First-principles data

hexagonal Zr5Pb3 (P63/mcm, No. 193) | PET-MAD (a learned potential that was trained on r2SCAN), at its own relaxed structure and not DFT's | energy of formation: -0.38 eV/atom; vs measured: formation enthalpy = -404.8 kJ/mol (high-temperature direct synthesis calorimetry)
hexagonal CaTa4O11 (P6322, No. 182) | DFT-LDA | energy of formation: -3.30 eV/atom